First-principles data

compound & symmetry & system & lab value & functional & remark & calculated E$_{g}$ [eV] \\
\hline
IrPtGe$_{2}$ & Pmn2$_{1}$ & at 12 GPa & - & DFT-r2SCAN & - & 0.00 \\
Li2BiNbO6 & R3 & - & - & DFT-PBE & - & 1.33 \\
TaTiRe$_{2}$ & P2/m & (001)-plane biaxial strain: -0.5% & - & DFT-r2SCAN & - & 0.00 \\
PbHgSe$_{2}$ & P3m1 & - & - & WC & - & 0.34 \\
MgHfSi2O7 & C2 & +2.4% biaxial strain in the (010) plane, other dimensions held & - & HSE06@PBE & - & 6.45 \\
InGaN2 & R3m & - & In0.5Ga0.5N (alloy, wurtzite, P63mc): band gap = 1.75 eV (film, 295 K, optical absorption) & HSE06@PBE & - & 1.17 \\
cubic perovskite CaHfO$_{3}$ & - & - & - & AM05 & - & 3.58 \\
VPbO$_{4}$ & Cmmm & - & - & DFT-PBEsol & not the ground state & 0.00 \\
W2SSe2Te & P3m1 & P3m1 order with 9% unlike pairs & - & DFT (LDA) & doubtful: a label or description may not fit the structure that was computed & 0.65 \\
CdSnO$_{3}$ & R32 & - & CdSnO3 (Pnma): band gap = 3.0 eV (powder) & DFT-PBE & - & 0.19 \\
paraelectric LiTaO$_{3}$ & - & uniaxially strained by -1% along [0001] & unstrained LiTaO3 (R3c): band gap = 4.64 eV (optical absorption edge) & HSE06@PBE & doubtful: the step to a band edge, which was taken from another method's bands, may not hold here & 5.17 \\
tetradymite-type Sb$_{2}$SeTe$_{2}$ & - & (0001)-plane biaxial strain: +1% & unstrained Sb2SeTe2 (R-3m): band gap = 0.34 eV (296 K, optical transmission) & r²SCAN+rVV10 & - & 0.00 \\
WZr$_{3}$S$_{2}$Se$_{6}$ & P3m1 & - & - & GFN1-xTB (tight binding) & doubtful: it relaxed to a cell whose proportions differ from the given one's by over 8% & 0.00 \\
ordered GaSe$_{0.5}$S$_{0.5}$ & P$\bar{3}$m1 & - & - & RPBE+D3 & - & 1.12 \\
TaMoCSi & R3m & - & - & WC & - & 0.00 \\
NbP & P63/mmc & started as wurtzite & NbP (I41md): band gap = 0 eV (a metal, no gap) & DFT-HSE06 & - & 0.00 \\